Calculated properties

PBEsol run on CdZnO2 (space group R3m) finished: average volume per atom = 13.8 Å^3/atom
GFN1-xTB (tight binding) run on alpha-Ga2O3 (space group R-3c), -1.5% (11-20) biaxial strain finished: average volume per atom = 10.3 Å^3/atom; vs experiment: unstrained Ga2O3 (C2/m): volume = 10.44 Å³/atom (273 K, diffraction)
r2SCAN run on Cu2PtNiCo4 (space group P2/m) finished: average volume per atom = 11.7 Å^3/atom
PBE+D3(BJ) run on GaIn3Se4 (space group P3m1), +1% (0001) biaxial strain finished: average volume per atom = 28.6 Å^3/atom